Simulation summary

Measurements on Al6Mn (Cmcm) find a = 7.552, b = 6.498, c = 8.87 Å (on the paper's own axes) and a density of 3.3065 g/cm³ (single crystal, contains slight Zn, Zn0.03Mn0.96Al6, X-ray density). When Al$_6$Mn in Cmcm is calculated with PBEsol, the a is 7.497 Å, the cell length b is 6.425 Å, the length of lattice vector c is 8.764 Å, the crystal density is 3.411 g/cm^3 and the ⟨d$_{NN}$⟩ is 2.488 Å.
When AgF$_8$FeRb$_4$ in C2/m (uniaxial [010] strain of -1%) is calculated with PBEsol (remark: not the ground state), the a is 14.53 Å, the cell length b is 4.191 Å, the length of lattice vector c is 8.805 Å, the crystal density is 4.279 g/cm^3, the ⟨d$_{NN}$⟩ is 2.267 Å and the d$_{max}$ from Fe to its first coordination shell is 2.095 Å.
In the lab, Nd2O2S (P-3m1) shows a = 3.946, c = 6.79 Å (hexagonal) and a density of 6.22 g/cm³. When neodymium oxysulfide in P$\bar{3}$m1 is calculated with PBEsol, the a is 3.887 Å, the length of lattice vector c is 6.694 Å, the crystal density is 6.685 g/cm^3 and the ⟨d$_{NN}$⟩ is 2.446 Å.
In experiments on unstrained BiOF (zavaritskite, P4/nmm), the density is 9 g/cm³ (measured specific gravity). We ran PBEsol on bismuth oxyfluoride in R$\bar{3}$m (-2.4% (0001) biaxial strain) and found that its a is 3.871 Å, its length of lattice vector c is 20.73 Å, its crystal density is 9.039 g/cm^3, its ⟨d$_{NN}$⟩ is 2.346 Å, its shortest bond length from Bi to its first coordination sphere is 2.280 Å and its d$_{max}$ from Bi to its first coordination shell is 2.825 Å.